First-principles data

With GW (G₀W₀@r2SCAN), we obtain for LiZn2PSe [R3m] (start: r²SCAN) a calculated band-gap energy of 2.38 eV.
With DFT-HSE06, we obtain for Zn16In2O19 [Immm] a calculated band-gap energy of 2.22 eV.
Calculations on W5As4 [I4/m] with DFT-PBEsol yield a calculated band-gap energy of 0.00 eV.
With DFT-r2SCAN, we obtain for NaNb9C6S6 [P-31m] a calculated band-gap energy of 0.00 eV.
Calculations on AcMgAgAs2 [P3m1] with DFT-r2SCAN yield a calculated band-gap energy of 1.07 eV.
Calculations on Ba7Ge2S6 [Imm2] with DFT-HSE06 yield a calculated band-gap energy of 1.49 eV.
Calculations on InAlSi2Se6 [I4/mcm] with r2SCAN+rVV10 yield a calculated band-gap energy of 1.33 eV.
With DFT-HSE06, we obtain for NiRuSb6 [Pn-3] a calculated band-gap energy of 0.00 eV.
Calculations on Mo4As3S8 [P-3] with DFT-HSE06 yield a calculated band-gap energy of 1.13 eV.
Calculations on Ag6Hg3In2 [P-3] with DFT-r2SCAN yield a calculated band-gap energy of 0.00 eV.
With G0W0 with spin-orbit coupling, we obtain for Ba3O(CO4) [I4/mcm] a calculated band-gap energy of 5.92 eV.
Experimentally, WS2 (P63/mmc) has a band gap of 1.35 eV (layer-type). Calculations on 2H-WS2 with DFT-HSE06 yield a calculated band-gap energy of 1.57 eV.
With DFT-HSE06, we obtain for Lu2Pt2O7 [Fd-3m] a calculated band-gap energy of 3.34 eV.
Calculations on Ca4RuO6 [R-3c] with DFT-HSE06 yield a calculated band-gap energy of 1.92 eV.
Calculations on NaGeO(OH)3 [R-3] with DFT-HSE06 yield a calculated band-gap energy of 5.87 eV.
With DFT-HSE06, we obtain for Mg4ThN4 [I4/m] a calculated band-gap energy of 1.92 eV.
With DFT-HSE06, we obtain for PbMgMo3O12 [P2_1/c] a calculated band-gap energy of 3.72 eV.
With r2SCAN+rVV10, we obtain for HgTe7 [P3_121] a calculated band-gap energy of 0.87 eV.
With DFT-HSE06, we obtain for SrSi2S5 [I-42d] a calculated band-gap energy of 3.78 eV.
With DFT-HSE06, we obtain for CsAgGeF6 [F-43m] a calculated band-gap energy of 5.01 eV.
With DFT-HSE06, we obtain for Ca4Al2Sb2Se3 [R-3m] a calculated band-gap energy of 1.24 eV.
When CaSnN2 (R-3m) is measured, the band gap is 2.3 eV (UV-vis diffuse reflectance). With DFT-HSE06, we obtain for CaSnN2 [R-3m] a calculated band-gap energy of 2.87 eV.
Measurements on Ba2PbO4 (I4/mmm) find a band gap of 1.45 eV (powder, diffuse reflectance). Calculations on Ruddlesden-Popper Ba2PbO4 with DFT-HSE06 yield a calculated band-gap energy of 2.43 eV.
Calculations on CsTh2I5 [Pbcm] with DFT-HSE06 yield a calculated band-gap energy of 0.58 eV.